First-principles data

Sn₃CGe₂ [#156] by PET-OMat-S (machine-learned potential) => bulk modulus B 53 GPa
ScLuAl₂O₆ [#164] by SevenNet-l3i5 (machine-learned potential) => bulk modulus B 187 GPa
TaWNi₆ [#187] by PET-OMat-S (machine-learned potential) => bulk modulus B 236 GPa
β-Sn3N4 [P63/m] by PBEsol => bulk modulus B 114 GPa; vs observed: Sn3N4 (γ, spinel, Fd-3m): bulk modulus 149 GPa (equation of state)
Co₆PtNi [#123] by SevenNet-0 (machine-learned potential) => bulk modulus B 201 GPa
Mn2ZnS3 [C2/c] by PET-OMat-S (machine-learned potential) (remark: not the ground state) => bulk modulus B 62 GPa
B₅AlN₆ [#156] by PBEsol => bulk modulus B 331 GPa
AlRu [Pm-3m], on the lattice of HfRu by MACE-MPA-0 (machine-learned potential) => bulk modulus B 72 GPa
ordered Ta₀.₅Nb₀.₅C [#156] by MACE-MPA-0 (machine-learned potential) => bulk modulus B 341 GPa
BaCaSn₂O₆ [#123] by rigid-ion Morse (force field) => bulk modulus B 156 GPa
cubic RbNbO₃ by PBEsol => bulk modulus B 188 GPa
CdGeO₃ [#167] by MACE-MPA-0 (machine-learned potential) => bulk modulus B 177 GPa
Sn [#227], at 8 GPa by GFN1-xTB (tight binding) => bulk modulus B 92 GPa; vs observed: Sn (diamond cubic (alpha), Fd-3m) at ambient pressure: bulk modulus 43 GPa
Ba₂VTaO₆ [#123] by MACE-MPA-0 (machine-learned potential) => bulk modulus B 143 GPa
WSSe [#156] by LDA => bulk modulus B 60 GPa
Hf3TiN4 [Pm-3m] by PET-OMat-S (machine-learned potential) => bulk modulus B 261 GPa